| Compound | Space group | Theory | Shear modulus [GPa] | Elastic modulus (E) [GPa] | experimental value |
|---|---|---|---|---|---|
| monoclinic Sc6C2O3 | C2/m | r²SCAN | 109 | 263 | - |
| CrO(PO4) | P4/n | r2SCAN+U+rVV10 | 47 | 110 | - |
| Ba2Ru3O10 | C2/m | r²SCAN | 54 | 139 | - |
| Mn4H7 | P-43m | r2SCAN+rVV10 | 50 | 134 | - |
| InGaTe3 | Cc | r²SCAN | 14 | 36 | - |
| tetragonal intermetallic Li2CoGa8 | P4/mmm | r²SCAN | 35 | 89 | - |
| Y5V2O12 | P-1 | r2SCAN+U | 78 | 200 | - |
| monoclinic ScHf5N6 (scandium hafnium nitride) | C2/m | r²SCAN | 174 | 431 | - |
| MgIr2 | P63/mmc | PBEsol | 67 | 182 | - |
| tetragonal YCoGa3Ge (yttrium cobalt gallium germanide) | I4mm | r²SCAN | 57 | 143 | - |
| LuAG (lutetium aluminium garnet) | - | r²SCAN | 116 | 291 | shear modulus = 115 GPa (single crystal, from single-crystal elastic constants), Young's modulus = 287 GPa (single crystal, from single-crystal elastic constants) |
| cubic magnesium scandium sulfide (MgSc2S4) | Fd-3m | r2SCAN+rVV10 | 29 | 76 | - |
| trigonal Cd3TeSe2 | P3m1 | r2SCAN+rVV10 | 14 | 37 | - |
| orthorhombic diruthenium trisilicide | - | r²SCAN | 128 | 321 | - |
| tetragonal ordered Ge0.75Si0.25 | P-4m2 | r²SCAN | 60 | 142 | - |
| Hg2SeS | P3m1 | r2SCAN+rVV10 | 12 | 34 | - |